We ran DFT-r2SCAN on Ge5Si (P3m1) and found that its unit cell dimension a is 3.982 angstrom, its unit-cell edge length c is 9.746 angstrom, its crystallographic density Dx is 4.854 g/cm^3 and its average nearest-neighbour interatomic distance is 2.426 angstrom.
We ran PET-OMat-S (machine-learned potential) on LaRu3Pb2 (P6/mmm) (remark: without LO-TO splitting) and found that its highest Γ-point phonon frequency is 219 cm⁻¹.
We ran DFT-PBE on Ga2AuBi3 (P6/mmm) and found that its density of states within about 0.2 eV of the Fermi energy is 0.506 states/eV per atom.
When In5Ga3Se6S2 (P3m1) (uniaxial strain ∥ [0001]: +1.6%) is calculated with PBE+D3(BJ), the strain averaged over the two transverse directions is -0.166 %.
We ran DFT-PBEsol on MnSnNBi (P3m1) (remark: not the ground state) and found that its average volume per atom is 21.2 Å^3/atom.
When Ge2Sc2Te5 (P-3m1) (uniaxial strain ∥ [1-100]: +1%) is calculated with DFT (LDA), the theoretical energy gap is 0.51 eV.
When TiTaWCo9 (P3m1) is calculated with PET-OMat-S (machine-learned potential), the bulk elastic modulus is 218 GPa.
We ran revTPSS on wurtzite CdSe (P63mc) and found that its average volume per atom is 29.1 Å^3/atom. When CdSe (P63mc) is measured, the volume is 28.05 Å³/atom (diffraction).
When ordered HgS0.5Se0.5 (P3m1) is calculated with DFT (LDA) (remark: without LO-TO splitting), the highest Γ-point phonon frequency is 278 cm⁻¹.
We ran PET-OMAD-S (machine-learned potential) on Ag2In2Sn (Cm) and found that its average volume per atom is 21.6 Å^3/atom.
We ran PBE+D3+SOC on Mg2CdZnTe4 (Pm) (remark: doubtful: it includes the strain energy of another functional's geometry) and found that its E_form is -0.55 eV/atom.
We ran DFT-PBEsol on ordered GaP0.25As0.75 (R3m) and found that its directionally averaged hole effective mass (harmonic mean) is 0.104 m_0.
We ran r2SCAN+D3(BJ)-ATM on trigonal tellurium ((0001) plane strained biaxially by +1.6%) and found that its energy relative to the unstrained structure is 1.157 meV atom⁻¹ and its average of the two in-plane principal stresses (tension taken as positive) is 0.317 GPa.
We ran DFT-r2SCAN on La2CoIn5Ga5 (I-4m2) ((100) plane strained biaxially by +0.5%) and found that its average volume per atom is 23.1 Å^3/atom.
We ran LDA (VWN) on Sc2MnGeTe5 (P3m1) and found that its net magnetic moment μ is 0.54 Bohr magnetons per atom.
When ordered In0.75Al0.25P (P-43m) is calculated with GW (G0W0 from PBEsol), the theoretical minimum direct energy gap is 1.730 eV. When In0.75Al0.25P (alloy, P63mc) is measured, the band gap is 2.05 eV (nanostructure, 300 K, cathodoluminescence).